Within r2SCAN+D4, InAl3P3As (space group Pmm2) is found to have a volume of 22.1 Å³ per atom.

Hf2N (space group P-3m1) was studied in HSE06, where its volume equals 15.5 Å³ per atom.

hexagonal HgP2 (space group P6_3/mmc, hexagonal) (at 2 GPa) was studied in HSE06+D3(BJ), where its volume equals 19.8 Å³ per atom.

orthorhombic Ag2GeTe3 (space group Imm2, orthorhombic) was studied in PET-OMat-S (machine-learned potential), where its volume equals 32.3 Å³ per atom.

Rh3AsP (space group I212121) was studied in HSE06, where its volume equals 14.3 Å³ per atom.

rhombohedral La2MgO6Ti (space group R-3, rhombohedral) was studied in PBEsol, where its volume equals 12.0 Å³ per atom. In the lab, La2MgO6Ti (P21/c) shows a volume of 12.10 Å³/atom (diffraction).

trigonal ordered AlAs0.5Sb0.5 (space group P3m1, trigonal) was studied in PBEsol, where its volume equals 25.9 Å³ per atom.

Ti2Ru4IrAl3 (space group P4mm) was studied in r²SCAN, where its volume equals 13.8 Å³ per atom.

Within r²SCAN, monoclinic Br2Cl2KNa2Tl (space group P2/m, monoclinic) is found to have a volume of 29.2 Å³ per atom.

Within HISS, monoclinic AlBInSb3 (space group Cm, monoclinic) is found to have a volume of 26.8 Å³ per atom.

tetragonal Ga2Ti5W (space group I4/mmm, tetragonal) was studied in HSE06, where its volume equals 16.0 Å³ per atom.

Within PET-OMAD-S (machine-learned potential), tetragonal Ca4PbTe5 (space group I4/mmm, tetragonal) (at 1 GPa) is found to have a volume of 31.0 Å³ per atom.

Within HSE06, monoclinic RaS2 (space group C2/c, monoclinic) (+1.6% biaxial strain in the (001) plane) is found to have a volume of 32.5 Å³ per atom.

Within r²SCAN, monoclinic As2BiGaIn3Sb (space group Cm, monoclinic) is found to have a volume of 30.9 Å³ per atom.

Within HSE06, TiNbPtAl5 (space group Pmm2) is found to have a volume of 15.6 Å³ per atom.

Within r²SCAN, Ge3C (space group R3m) (-1.5% uniaxial strain along [11-20]) is found to have a volume of 17.1 Å³ per atom.